Crystal, Space group, System, measured, Functional, Result
Bi3 Br3 Ca1 O4, #107, -, -, HSE06, calculated band gap 1.80 eV
Eu1 Ni1 Sn2, #63, -, -, r2SCAN, net moment 0.00 μB/atom
Co3 S4 Tl2, #72, -, -, r2SCAN+rVV10, net moment 0.00 μB/atom
As1 F5, #194, -, -, r2SCAN+D4, lattice energy 42.3 kJ/mol
Cl4 S1 Tl6, #128, -, -, r2SCAN+rVV10, density 7.35 g/cm³; energy above competing phases -4 meV/atom; cohesive energy 3.04 eV/atom
F6 Li1 Lu1 Tl2, #225, -, -, r2SCAN, energy of formation -3.13 eV/atom
C1 V2, #164, -, "density = 5.75 g/cm³ (Mo2C type, x-ray)", r2SCAN, density 5.86 g/cm³; energy above competing phases 12 meV/atom; cohesive energy 6.21 eV/atom; states at Fermi level 0.35 per eV per atom
Cl2 N2 S3, #4, -, -, r2SCAN+rVV10, density 2.15 g/cm³; energy above competing phases 331 meV/atom; cohesive energy 2.90 eV/atom
Al3 O6 Rh1, #2, -, -, r2SCAN+rVV10, volume 9.0 Å³/atom
Ir2 Os1 Ta3 V2, #25, -, -, r2SCAN, net moment 0.00 μB/atom
Co1 Fe5 Ga2, #38, -, -, r2SCAN, net moment 1.78 μB/atom
Ce2 Ni2 Sn1, #71, -, -, PBE, energy of formation -0.50 eV/atom
N1 Na1 Sn1, #186, -, "volume = 17.44 Å³/atom (220 K, diffraction)", vdW-DF-cx, volume 17.7 Å³/atom
H1 Na1 O4 Si1 Zn1, #19, -, -, r2SCAN+rVV10, density 3.18 g/cm³; energy above competing phases 47 meV/atom; cohesive energy 4.81 eV/atom
F6 Sn1 Zn1, #148, compare: mixture, -, BEEF-vdW, formation energy in BEEF-vdW -2.528 eV per atom; spread of the formation energy over BEEF-vdW's ensemble 0.218 eV per atom; spread of the energy above the mixture of its competing phases 7 meV per atom; share of the ensemble in which it lies below the mixture of its competing phases 100 %
15R-SiC, -, -, density = 3.21 g/cm³ (15R); SiC (phase not stated): cohesive energy = 295 kcal/mol, PBE, density 3.17 g/cm³; cohesive energy 6.41 eV/atom
Cr1 Mn1 Rb1 S2, #119, -, -, r2SCAN, largest atomic moment 3.83 μB; magnetisation 0.00 T
F8 Mn1 Sb1, #15, -, -, r2SCAN+U+rVV10, density 4.26 g/cm³; energy above competing phases 40 meV/atom
Al1 Fe8 Ga3, #71, -, -, r2SCAN, energy of formation -0.08 eV/atom
B2 F2 O3 Pb1, #45, -, -, HSE06, calculated least direct gap 6.55 eV
Ba3 Cd2 Sb2 Te2, #166, -, -, r2SCAN+rVV10, volume 36.9 Å³/atom
B3 Gd1 W1, #11, -, -, PBE, bulk modulus 205 GPa
Br2 Cl2 Ga1 Na1, #42, -, -, r2SCAN, electronic permittivity by r2SCAN 2.82
Rb2In4O7, P-31m, -, -, r2SCAN, bulk modulus 100 GPa
Ag1 Al3 Te5, #20, -, -, r2SCAN, density 4.84 g/cm³; energy above competing phases 18 meV/atom; cohesive energy 3.27 eV/atom
Cs1 Fe1 I4, #82, -, -, r2SCAN+U+rVV10, energy of formation -0.81 eV/atom
Br1 Cs2 N3, #127, -, -, derived from the RPA on formation and cohesion (on PBEsol's orbitals), formation energy per N atom by the RPA -1.42 eV
Cs2KSrF5, I4mm, -, -, r2SCAN, net moment 0.00 μB/atom
Ag1 Sb2 Sm1, #129, -, -, the free ion's multiplets, free f ion's effective moment at 300 K 1.6 μB
Co3 Zn1, #194, -, -, PBE, energy of formation 0.05 eV/atom
Au1 P1 Rb2, #63, -, -, PBE, density 5.06 g/cm³; energy above competing phases -44 meV/atom; cohesive energy 2.49 eV/atom
B1 Pt1 Y1, #198, -, -, PBE, volume 16.7 Å³/atom